Crystal, Space group, Case, Theory, Remark, ω_max(Γ) [cm⁻¹], lab value
GeSi3, Fmm2, -, DFT (PBEsol), without LO-TO splitting, 500, "Si0.75Ge0.25 (diamond-type random alloy, Fd-3m): highest zone-centre phonon = 502 cm⁻¹ (film, 300 K, Raman scattering)"
GeSi5, Imm2, "+3% uniaxial strain along [001], other dimensions held", CHGNet 0.3.0 (machine-learned potential), without LO-TO splitting, 333, -
LaB6, Pm-3m, +1.5% shear strain between [110] and [001], DFT (PBE), without LO-TO splitting, 1259, "unstrained LaB6 (Pm-3m): highest zone-centre phonon = 1242 cm⁻¹ (A1g mode, Raman)"
ScCrH2, Pmmm, +2% uniaxial strain along [001], MACE-MPA-0 (machine-learned potential), without LO-TO splitting, 1337, -
InTi3N4, Pm-3m, -, SevenNet-l3i5 (machine-learned potential), without LO-TO splitting, 600, -
NaCl-type SnAs, -, -, DFT (PBEsol), without LO-TO splitting, 96, -
GaKBr3, R3c, -, PET-OMat-S (machine-learned potential), without LO-TO splitting, 136, -
ordered Mg0.5Cd0.25Zn0.25Te, Pm, -, DFT (PBEsol), without LO-TO splitting, 274, -
PdCo3, P-6m2, -, EAM (force field), without LO-TO splitting, 301, -
rock-salt SrTe, -, -1.6% biaxial strain in the (001) plane, DFT (PBEsol), without LO-TO splitting, 135, -
ordered Zr0.5Ti0.5Nb2N3, C2, -, PET-OMAD-S (machine-learned potential), without LO-TO splitting, 605, -
WP, P-6m2, -, DFT (PBEsol), without LO-TO splitting, 401, -
VYO4, I4_1/amd, -, DFT (PBEsol), without LO-TO splitting, 901, highest zone-centre phonon = 891.1 cm⁻¹ (Raman)
2H-CuScO2, P6_3/mmc, -1.2% biaxial strain in the (10-10) plane, PET-OMat-S+D3(BJ) (machine-learned potential), without LO-TO splitting, 765, -
ordered Ga0.5Al0.5P, P3m1, at 2 GPa, DFT (r2SCAN), without LO-TO splitting, 465, -
ordered Ge0.5Sn0.5TiS3, P4/mmm, -, PET-OMAD-S (machine-learned potential), without LO-TO splitting, 428, -